{"compound": "CuSn2", "space_group": "Fm-3m", "system": "(111) surface, 7.4 Å film", "method": "r2SCAN meta-GGA", "calculated band gap [eV]": 0.0}
{"compound": "RuWO5", "space_group": "Amm2", "system": "(110) surface, 5.4 Å film", "method": "r2SCAN meta-GGA", "calculated smallest direct gap [eV]": 0.524}
{"compound": "Al3Sb2As", "space_group": "Cmcm", "method": "MACE-MPA-0 (machine-learned potential)", "volume [Å³/atom]": 22}
{"compound": "orthorhombic Cu2Ba3O5 (010) surface", "space_group": "Immm", "system": "t_film = 8.1 Å", "method": "r2SCAN meta-GGA", "work function [eV]": 3.2}
{"compound": "hexagonal Ni5Cr", "space_group": "P-62m", "method": "DFT-LDA", "magnetic moment [μB/atom]": 0.0}
{"compound": "PdZr2H2", "system": "slab model of the (100) surface, around 8 angstroms thick, outermost hydrogen swapped out for fluorine", "method": "HSE06 hybrid DFT", "work function [eV]": 3.5}
{"compound": "monoclinic Hf4CaSr3O12", "space_group": "Pm", "system": "Ti(Hf) (site 2 of 2), substituted fraction x = 1/8", "method": "PET-OMat-S+D3(BJ) (machine-learned potential)", "substitution energy [eV]": 1.6}
{"compound": "Y3NiCu2Al3", "space_group": "P31m", "system": "neutral Cu-on-Y antisite, 27-atom cell, from the pure elements", "method": "HSE06 hybrid DFT", "remark": "doubtful: it includes the strain energy of another functional's geometry", "formation energy [eV]": 2.2}
{"compound": "orthorhombic Li3ClI2", "space_group": "Imm2", "system": "V(Cl)^0, 30-atom cell, μ_i = μ_i(pure element)", "method": "GGA-PBEsol", "formation energy [eV]": 4.6}
{"compound": "triclinic K2MgH4Cr2O10", "space_group": "P-1", "system": "W(Cr), substituted fraction x = 1/6", "method": "HSE06 hybrid DFT", "calculated widest gap near the Fermi level [eV]": 4.507, "calculated gap between filled and empty levels [eV]": 4.507}
{"compound": "tetragonal Bi2O2BrI", "space_group": "P4mm", "method": "r2SCAN meta-GGA", "calculated band gap [eV]": 1.9, "lab value": "Bi2O2BrI (alloy, P4/nmm): band gap = 1.86 eV (optical absorption edge)"}
{"compound": "tetragonal SnGaIr2Ba (100) surface", "space_group": "P4/nmm", "system": "t_film = 6.6 Å", "method": "HSE06 hybrid DFT", "work function [eV]": 3.5}